Calculated properties

| Compound | Symmetry | Case | Method | Remark | Result | lab value |
|---|---|---|---|---|---|---|
| tetragonal La₂InSi₂ | P4/mbm, tetragonal | - | r2SCAN+rVV10 | - | ΔHf -0.8 eV/atom | - |
| CaAu2Si | P21/c | (130) surface | r²SCAN | - | surface formation energy 0.8 J m⁻² | - |
| zinc-blende GaAs | F-43m | Pd on Ga's site | the study of a defect in DD-RSH-CAM (in r2SCAN's lattice) | - | depth of the defect donor level below the conduction band edge (DD-RSH-CAM functional) 1.22 eV; defect acceptor level above the VBM (DD-RSH-CAM) 0.67 eV; DD-RSH-CAM depth of the defect's deepest level from the nearer band edge 0.67 eV | - |
| monoclinic Sr₂DyRuO₆(1 1 1̄) | C2/m, monoclinic | - | r2SCAN+rVV10 | from the mean of two faces 1.0 eV apart; about 1.5 eV more on a face of like energy; 4f levels left out | electron affinity χ from a semilocal functional 3.18 eV; E_vac − E_VBM (semilocal DFT) 4.25 eV | - |
| orthorhombic Lu₂Ir | Pnma, orthorhombic | - | r2SCAN+rVV10 | - | compression modulus 91 GPa | - |
| triclinic Na₄Ni₅O₁₀ | P1̄, triclinic | V_{Ni}⁰ defect | r2SCAN+U | - | vacancy-induced change in total magnetic moment 0.00 μB | - |
| orthorhombic Mn₂Pd₃(0 1 1) | Cmmm, orthorhombic | - | r²SCAN | - | work function Φ 4.2 eV | - |
| orthorhombic Rh₃Zn₅ | Cmmm, orthorhombic | - | r²SCAN | - | ΔHf -0.4 eV/atom | - |
| InS | P63/mmc | - | optB86b-vdW | - | V/N 27 Å3/atom | InS (Pnnm): volume = 23.29 Å³/atom (diffraction) |
| tetragonal Hf₂Ga | I4/mcm, tetragonal | - | r²SCAN | - | density 12.06 g/cm3; formation energy with respect to competing phases -9 meV per atom; cohesive energy (E_coh) 5.65 eV/atom; DOS at the Fermi level 0.83 per eV per atom | - |
| Sn3GeO5 | P21 | Cu on Sn's site | r2SCAN, against HSE06's band edges | - | EA − EV 0.91 eV; deepest defect transition level, from the nearer of the VBM and CBM 0.91 eV | - |
| ScNiCu | Cmcm | - | r²SCAN | - | G 45 GPa; Young's modulus E 120 GPa | - |
| tetragonal FeNi₅Al₂ | P4/mmm, tetragonal | - | r²SCAN | - | weighted surface energy of the Wulff shape 2.15 J m⁻²; Wulff shape flatness 1.04; elongation of the equilibrium crystal habit 1; sphericity (Wulff construction) 0.93; nanoparticle formation energy (size 5 nm) -0.183 eV/atom | - |
| monoclinic Pb₂₄O₄₇F | Pm, monoclinic | spin polarization neglected | r²SCAN | - | ΔHf -0.9 eV/atom | - |
| monoclinic PbY₂Te₄ | P2/m, monoclinic | - | HSE | - | calculated energy band gap 1.7 eV | - |
| rhombohedral Ca₂Pd₃Al | R3̄m, rhombohedral | - | GGA-PBEsol | - | ΔHf -0.8 eV/atom | - |
| trigonal Ti₆Ga₂C | P3̄m1, trigonal | - | r²SCAN | - | magnetic moment 0.0 μB/atom | - |
| orthorhombic NdMg₅Ni(1 3 2) | Cmcm, orthorhombic | spin polarization neglected | r²SCAN | - | work function Φ 3.4 eV | - |
| orthorhombic Dy₂Ni₂Tl | Cmmm, orthorhombic | - | r²SCAN | - | V/N 20 Å3/atom | - |
| τ4-FeAl₃Si₂ | Pbcn, orthorhombic | - | r²SCAN | - | magnetic moment 0.0 μB/atom | - |
| orthorhombic MoZn₅(0 1 0) | Cmmm, orthorhombic | - | r²SCAN | - | work function Φ 4.0 eV | - |
| hexagonal CaGaSn | P6₃/mmc, hexagonal | - | r²SCAN | - | ΔHf -0.6 eV/atom | - |
| MgCd3O4 | P-43m | - | r²SCAN | - | ΔHf -1.6 eV/atom | - |
| Mo3RuB3 | Cmcm | - | r²SCAN | the magnetic order is undecided | maximum magnetic moment on an individual atom 0.27 μB; spontaneous magnetization 0.00 T; abs((N_↑ − N_↓)/(N_↑ + N_↓)) at EF 0.00 %; energetic preference for ferromagnetism over the lowest-lying alternative ordering -2 meV per magnetic atom | - |